{"compound": "AgTiSnS4", "space_group": "Imma", "system": "-1% uniaxial strain along [001]", "method": "DFT-r2SCAN", "lattice constant a [Å]": 7.282, "lattice constant b [Å]": 7.685, "lattice constant c [Å]": 10.65, "density [g/cm³]": 4.488, "mean distance to the nearest neighbour [Å]": 2.479, "shortest distance from Ag to its first shell of neighbours [Å]": 2.486}
{"compound": "CoNi3Cu4", "space_group": "I4/mmm", "system": "at 15 GPa", "method": "DFT-PBEsol", "lattice constant a [Å]": 3.415, "lattice constant c [Å]": 13.93, "density [g/cm³]": 10.00, "mean distance to the nearest neighbour [Å]": 2.415, "mean distance from the Co site to its 12 nearest neighbours [Å]": 2.435}
{"compound": "NbFeIrNi", "space_group": "Pmmm", "method": "DFT-PBEsol", "lattice constant a [Å]": 3.691, "lattice constant b [Å]": 3.722, "lattice constant c [Å]": 3.779, "density [g/cm³]": 12.79, "mean distance to the nearest neighbour [Å]": 2.621, "shortest distance from Ni to its first shell of neighbours [Å]": 2.621}
{"compound": "Y5C", "space_group": "R-3m", "system": "+2.4% uniaxial strain along [1-100]", "method": "DFT-r2SCAN", "lattice constant a [Å]": 3.660, "lattice constant c [Å]": 45.32, "density [g/cm³]": 4.398, "mean distance to the nearest neighbour [Å]": 3.022, "shortest distance from C to its first shell of neighbours [Å]": 2.476, "longest distance from C to its first shell of neighbours [Å]": 2.517}
{"compound": "Au2Ag3", "space_group": "R-3m", "method": "DFT-r2SCAN", "lattice constant a [Å]": 2.892, "lattice constant c [Å]": 35.97, "density [g/cm³]": 13.72, "mean distance to the nearest neighbour [Å]": 2.891}
{"compound": "karrooite (magnesium dititanate)", "system": "-0.8% biaxial strain in the (010) plane", "method": "DFT-r2SCAN", "lattice constant a [Å]": 3.709, "lattice constant b [Å]": 9.794, "lattice constant c [Å]": 9.923, "density [g/cm³]": 3.686, "mean distance to the nearest neighbour [Å]": 1.889, "shortest distance from O to its first shell of neighbours [Å]": 1.814, "experimental value": "MgTi2O5 (Cmcm): a = 3.745, b = 9.728, c = 9.99 Å (diffraction, on the paper's own axes); unstrained MgTi2O5 (Cmcm): density = 3.58 g/cm³"}
{"compound": "TaMoS2Se2", "space_group": "R3m", "method": "r²SCAN+D3(BJ)", "lattice constant a [Å]": 3.315, "lattice constant c [Å]": 37.32, "density [g/cm³]": 6.997, "mean distance to the nearest neighbour [Å]": 2.477}
{"compound": "Hf3PtS4Te4", "space_group": "P2/m", "system": "+3% biaxial strain in the (100) plane", "method": "r²SCAN+D3(BJ)", "lattice constant a [Å]": 6.473, "lattice constant b [Å]": 3.860, "lattice constant c [Å]": 13.15, "density [g/cm³]": 6.926, "mean distance to the nearest neighbour [Å]": 2.635, "shortest distance from Te to its first shell of neighbours [Å]": 2.862}
{"compound": "MgCdZn2S4", "space_group": "I-42m", "system": "+0.75% biaxial strain in the (001) plane", "method": "DFT-HSE06", "lattice constant a [Å]": 5.617, "lattice constant c [Å]": 11.18, "density [g/cm³]": 3.727, "mean distance to the nearest neighbour [Å]": 2.401, "shortest distance from S to its first shell of neighbours [Å]": 2.373, "longest distance from S to its first shell of neighbours [Å]": 2.535}
{"compound": "tetraiodomethane (CI4)", "space_group": "C2/c", "system": "at 8 GPa", "method": "HSE06+D3", "lattice constant a [Å]": 11.18, "lattice constant b [Å]": 5.199, "lattice constant c [Å]": 10.25, "density [g/cm³]": 6.477, "mean distance to the nearest neighbour [Å]": 2.127, "mean distance from the I site to its first shell of neighbours [Å]": 2.128, "experimental value": "CI4 (cubic, P-43m) at ambient pressure: density = 4.32 g/cm³"}
{"compound": "Sc2Se2Te", "space_group": "Immm", "system": "+0.5% biaxial strain in the (001) plane", "method": "DFT-HSE06", "lattice constant a [Å]": 3.990, "lattice constant b [Å]": 5.393, "lattice constant c [Å]": 12.62, "density [g/cm³]": 4.593, "mean distance to the nearest neighbour [Å]": 2.734, "shortest distance from Te to its first shell of neighbours [Å]": 2.907}
{"compound": "Ti2FeIr2PdZnGa", "space_group": "I212121", "system": "-1.2% uniaxial strain along [100]", "method": "DFT-PBEsol", "lattice constant a [Å]": 5.816, "lattice constant b [Å]": 5.749, "lattice constant c [Å]": 12.98, "density [g/cm³]": 11.90, "mean distance to the nearest neighbour [Å]": 2.577, "shortest distance from Zn to its first shell of neighbours [Å]": 2.585}
{"compound": "C2H4FNO", "space_group": "P-1", "method": "r²SCAN+D3(BJ)", "remark": "doubtful", "lattice constant a [Å]": 4.963, "lattice constant c [Å]": 6.468, "experimental value": "a = 5.103, b = 5.343, c = 6.901 Å (X-ray diffraction, on the paper's own axes)"}
{"compound": "lanthanum zirconium oxide pyrochlore", "system": "-1.2% biaxial strain in the (111) plane", "method": "DFT-HSE06", "lattice constant a [Å]": 10.73, "density [g/cm³]": 6.157, "mean distance to the nearest neighbour [Å]": 2.150, "shortest distance from La to its first shell of neighbours [Å]": 2.318, "longest distance from La to its first shell of neighbours [Å]": 2.648, "strain normal to the (111) plane [%]": 0.881, "experimental value": "unstrained La2Zr2O7 (pyrochlore, Fd-3m): a = 10.786 Å (single crystal, X-ray diffraction), density = 6.0941 g/cm³ (ceramic, theoretical density from XRD cell, X-ray lattice parameter)"}
{"compound": "SnZnO2", "space_group": "P21/m", "system": "at 15 GPa", "method": "r²SCAN+D3(BJ)", "lattice constant a [Å]": 4.537, "lattice constant b [Å]": 3.151, "lattice constant c [Å]": 7.008, "density [g/cm³]": 7.203, "mean distance to the nearest neighbour [Å]": 2.003, "shortest distance from Sn to its first shell of neighbours [Å]": 2.059}
{"compound": "B2 YZn", "space_group": "Pm-3m", "method": "DFT-PBEsol", "lattice constant a [Å]": 3.521, "density [g/cm³]": 5.867, "mean distance to the nearest neighbour [Å]": 3.050, "experimental value": "a = 3.577 Å (CsCl type, 298 K)"}
{"compound": "MgLaNi2Ga2", "space_group": "P-3m1", "method": "DFT-r2SCAN", "lattice constant a [Å]": 4.203, "lattice constant c [Å]": 7.045, "density [g/cm³]": 6.473, "mean distance to the nearest neighbour [Å]": 2.603}
{"compound": "CdMgSTe", "space_group": "I-4m2", "method": "DFT-r2SCAN", "lattice constant a [Å]": 5.730, "lattice constant c [Å]": 11.38, "density [g/cm³]": 5.269, "mean distance to the nearest neighbour [Å]": 2.666, "shortest distance from Cd to its first shell of neighbours [Å]": 2.641, "longest distance from Cd to its first shell of neighbours [Å]": 3.050}
{"compound": "Fe6AlGaB", "space_group": "P-6", "system": "spins ferromagnetic", "method": "DFT-PBEsol", "lattice constant a [Å]": 6.352, "lattice constant c [Å]": 2.824, "density [g/cm³]": 7.447, "mean distance to the nearest neighbour [Å]": 2.245}
{"compound": "AuPTe", "space_group": "Cm", "system": "+2.4% uniaxial strain along [010]", "method": "DFT-PBEsol", "lattice constant a [Å]": 7.227, "lattice constant b [Å]": 3.987, "lattice constant c [Å]": 4.552, "density [g/cm³]": 9.003, "mean distance to the nearest neighbour [Å]": 2.498, "shortest distance from Au to its first shell of neighbours [Å]": 2.472}
{"compound": "Zr2WSi2", "space_group": "P4/mbm", "method": "DFT-r2SCAN", "lattice constant a [Å]": 6.698, "lattice constant c [Å]": 3.795, "density [g/cm³]": 8.240, "mean distance to the nearest neighbour [Å]": 2.562}
{"compound": "HfRhP", "space_group": "Pnma", "system": "-1.5% biaxial strain in the (001) plane", "method": "DFT-r2SCAN", "lattice constant a [Å]": 6.355, "lattice constant b [Å]": 3.711, "lattice constant c [Å]": 7.465, "density [g/cm³]": 11.78, "mean distance to the nearest neighbour [Å]": 2.487, "shortest distance from Rh to its first shell of neighbours [Å]": 2.411}
{"compound": "C2H8FN4O4P", "space_group": "Cc", "method": "HSE06+D3", "lattice constant a [Å]": 6.563, "lattice constant b [Å]": 6.954, "lattice constant c [Å]": 16.28, "density [g/cm³]": 1.821, "mean distance to the nearest neighbour [Å]": 1.151, "β of the conventional cell [°]": 97.22, "experimental value": "a = 6.657, b = 6.995, c = 16.288 Å (single crystal, 119.8 K, single-crystal X-ray diffraction, on the paper's own axes)"}
{"compound": "zircon scandium orthovanadate", "system": "+1% biaxial strain in the (001) plane", "method": "DFT-HSE06", "lattice constant a [Å]": 6.857, "lattice constant c [Å]": 6.069, "density [g/cm³]": 3.722, "mean distance to the nearest neighbour [Å]": 1.774, "shortest distance from V to its first shell of neighbours [Å]": 1.696, "longest distance from V to its first shell of neighbours [Å]": 1.696, "experimental value": "unstrained ScVO4 (I41/amd): density = 3600 kg/m³; unstrained ScVO4 (zircon, I41/amd): a = 6.775, c = 6.136 Å"}